Computed values

- TiIr₃ (space group I4/mmm): PET-OMAD-S (machine-learned potential) volume 14.1 Å³ per atom [lab value: TiIr3 (Pm-3m): volume = 14.21 Å³/atom (diffraction)]
- half-Heusler HfPtGe (space group F-43m): r2SCAN volume 19.2 Å³ per atom
- w-boron monoarsenide: PBEsol volume 13.6 Å³ per atom [lab value: BAs (F-43m): volume = 13.63 Å³/atom (diffraction)]
- zinc-blende AlP (space group F-43m), -1% biaxial strain in the (001) plane: PET-OMat-S (machine-learned potential) energy relative to the unstrained cell 1.740 meV/atom, mean in-plane stress, positive in tension -1.325 GPa
- hexagonal PtSn, -3.6% equibiaxial strain in (0001): r2SCAN resistivity at 300 K 9.6 μΩ cm
- K2NiF4-type distrontium titanate, under uniaxial strain of -1% in the [001] direction: PET-MAD-S 1.6 (machine-learned potential) mean lattice thermal conductivity at 300 K 5.904 W/(m K), lattice thermal conductivity across the c axis at 300 K 6.624 W/(m K), lattice thermal conductivity along the c axis at 300 K 4.463 W/(m K), mean lattice thermal conductivity at 300 K with a single isotope of each element 5.923 W/(m K) [lab value: Sr2TiO4 (I4/mmm): thermal conductivity = 2.9 W/(m K) (film, 200 nm, along c, 295 K, time-domain thermoreflectance)]
- fluorite-type barium dichloride, under 4 GPa pressure: HSE06 calculated band gap 6.97 eV
- rock salt strontium sulphide (space group Fm3̄m), under 2 GPa pressure: GW (G₀W₀@PBE) calculated band gap 3.78 eV [lab value: SrS (Fm-3m) at ambient pressure: band gap = 4.1 eV (298 K)]
- Cu₃Pt (space group Pm3̄m): PET-OMAD-S (machine-learned potential) transverse speed of sound in a polycrystal 2.144 km/s, elastic Debye temperature 310.9 K
- rhombohedral potassium niobium oxide (space group R3m): PBEsol lowest optical phonon at the zone centre (negative if imaginary) 179.3 cm⁻¹, mean lattice thermal conductivity at 300 K 8.203 W/(m K), lattice thermal conductivity across the c axis at 300 K 8.362 W/(m K), lattice thermal conductivity along the c axis at 300 K 7.886 W/(m K), mean lattice thermal conductivity at 300 K with a single isotope of each element 8.252 W/(m K) [lab value: KNbO3 (orthorhombic, Amm2): thermal conductivity = 4 W/(m K)]
- InAlN2 (space group R3m), on the lattice of GaAlN2: LDA hole mass (harmonic mean over directions) 0.506 m_e
- rock salt NaCl (space group Fm3̄m): PBEsol calculated smallest direct gap 5.004 eV [lab value: band gap = 9.1 eV]